Calculated properties

Sb2Se2Te in R-3m, no. 166, biaxial ε∥ = +2%, (0001) plane by PBE+D3(BJ) => lowest optical phonon frequency at Γ (imaginary shown as negative) 57.14 1/cm
rock-salt CaO by revPBE+D3(BJ) => cell volume per atom 13.8 Å^3/atom [experiment: volume = 13.92 Å³/atom (300 K, diffraction)]
L10 NiFe in P4/mmm, -1.5% uniaxial strain along [001] by PBE => density of states within about 0.2 eV of the Fermi energy 0.643 states/eV per atom, Fermi velocity averaged over the Fermi surface 4.587 10⁵ m/s, near-EF spin polarization -48.39 %, highest spin moment of any atom 2.650 μ_B, strain energy 1.622 meV/atom, longitudinal stress in uniaxial tension (+) or compression (−) -3.022 GPa [experiment: unstrained NiFe (alloy, Fm-3m): ordered moment = 2.6 μB (for Fe, neutron diffuse scattering)]
W2SeO9 in Cmmm, no. 65 by PET-OMAD-S (machine-learned potential) => B0 163 GPa
Ga3Al4PAs6 in Cm, no. 8 by PET-MAD-S 1.6 (machine-learned potential) (remark: without LO-TO splitting) => highest-frequency Γ mode without LO–TO splitting 406 1/cm
LiCo4PBi2 in P4/mmm, no. 123 by PBEsol => ρ 7.589 g/cm3, average nearest-neighbor distance ⟨dNN⟩ 2.363 angstrom, unit-cell edge length a 3.583 angstrom, cell parameter along the c axis 11.79 angstrom, avg. NN distance at the Co site (9 neighbors) 2.471 angstrom
TiTa2Si6 in C222 by PBEsol => unit-cell edge length a 4.726 angstrom, cell parameter along the b axis 8.215 angstrom, cell parameter along the c axis 6.550 angstrom, ρ 7.552 g/cm3, average nearest-neighbor distance ⟨dNN⟩ 2.553 angstrom
PdP2 in C2/c, no. 15 by PBE => formation energy from the elements -0.45 eV per atom
ZrGe3Si2N8 in Pm, no. 6 by PBE => ρ 4.432 g/cm3, average nearest-neighbor distance ⟨dNN⟩ 1.816 angstrom, unit-cell edge length a 8.115 angstrom, cell parameter along the b axis 3.100 angstrom, cell parameter along the c axis 8.129 angstrom, ∠(a, c) of the conventional cell 119.0 degrees
InSc3Al2N6 in P3m1, no. 156 by PBE => cell volume per atom 13.5 Å^3/atom
NaFeGe3O8 in P-1, no. 2 by PBE+U => formation energy from the elements -2.04 eV per atom
monoclinic ZrO2 in P21/c, no. 14 by PBEsol => cell volume per atom 11.6 Å^3/atom [experiment: volume = 11.88 Å³/atom (diffraction)]